Simulation summary

- orthorhombic Ca2 O3 Zn1 [No. 36]: HSE06 volume 14.8 Å³/atom
- tetragonal Ba7 Cu16 Ho1 O16 [No. 121]: PBEsol volume 15.6 Å³/atom
- orthorhombic Cd1 Mg16 O24 Sr7 [No. 42]: r2SCAN volume 12.1 Å³/atom
- orthorhombic Ca1 I3 In1 [No. 63]: r2SCAN volume 40.2 Å³/atom
- tetragonal B7 C32 Cu8 N32 Pt1 [No. 111]: r2SCAN volume 15.8 Å³/atom
- Cu2ZnSnS4 [Pc]: r2SCAN+rVV10 volume 19.6 Å³/atom [experiment: Cu2ZnSnS4 (I-4): volume = 20.02 Å³/atom (293 K, diffraction)]
- hexagonal Ge3 La1 Nb1 [No. 194]: r2SCAN+rVV10 volume 20.6 Å³/atom
- tetragonal Al3 As4 Ga1 [No. 121]: r2SCAN+rVV10 volume 22.7 Å³/atom
- triclinic Cd8 Mg8 O15 Se1 [No. 1]: r2SCANh volume 11.7 Å³/atom
- CaY2S4 [Pnma]: r2SCAN+rVV10 volume 23.5 Å³/atom
- monoclinic F1 Lu1 O3 Se1 [No. 11]: HSE06 volume 16.1 Å³/atom
- tetragonal N5 Y4 Zr1 [No. 139]: r2SCAN volume 14.0 Å³/atom
- gamma′-Ni4N: r2SCAN volume 10.1 Å³/atom
- hexagonal C2 Ga1 V3 [No. 194]: PBEsol volume 10.6 Å³/atom
- AsSe2 [C2]: r2SCAN+rVV10 volume 26.5 Å³/atom
- Sc2SiTe [I41/amd]: r2SCAN+rVV10 volume 23.0 Å³/atom
- monoclinic O13 Sr2 Ti6 [No. 12]: r2SCAN volume 12.2 Å³/atom [experiment: volume = 12.38 Å³/atom (diffraction)]
- monoclinic O7 Si2 Ti2 [No. 12]: HSE06 volume 11.0 Å³/atom
- monoclinic Ag2 Ge1 S3 Se1 Zn1 [No. 8]: r2SCAN+rVV10 volume 21.9 Å³/atom
- Zr4ReO3(PO4)(P2O7)3 [P1]: r2SCAN volume 15.0 Å³/atom
- orthorhombic Ca2 Ga2 O2 Se3 [No. 60]: HSE06 volume 24.6 Å³/atom
- rhombohedral Al4 Cd1 S1 Sb4 [No. 160]: r2SCAN volume 28.7 Å³/atom
- Yb2Te5O13 [P-1]: r2SCAN+D4 volume 14.9 Å³/atom [experiment: volume = 15.00 Å³/atom (diffraction)]
- cubic Cl8 Mg1 Tl6 [No. 225]: HSEsol volume 32.9 Å³/atom
- tetragonal Eu2 Sr1 Zn1 [No. 123]: r2SCAN+rVV10 volume 36.1 Å³/atom
- Ti4WIr3 [I4/mmm]: r2SCAN volume 15.0 Å³/atom
- tetragonal Be1 C1 N2 [No. 119]: r2SCAN volume 9.5 Å³/atom
- cubic Ga1 Se4 Ta4 Te4 [No. 216]: r2SCAN volume 25.3 Å³/atom [experiment: volume = 24.51 Å³/atom (295 K, diffraction)]
- YCoNi4 [P-6m2]: r2SCAN volume 13.3 Å³/atom
- Sn2GeSi [I-42d]: HSE06 volume 27.9 Å³/atom
- AgAl5S8 [F-43m]: r2SCAN volume 18.5 Å³/atom
- ramsdellite TiO2 [Pnma], no spin: r2SCAN+U volume 11.4 Å³/atom [experiment: TiO2 (Pnma): volume = 11.43 Å³/atom (diffraction)]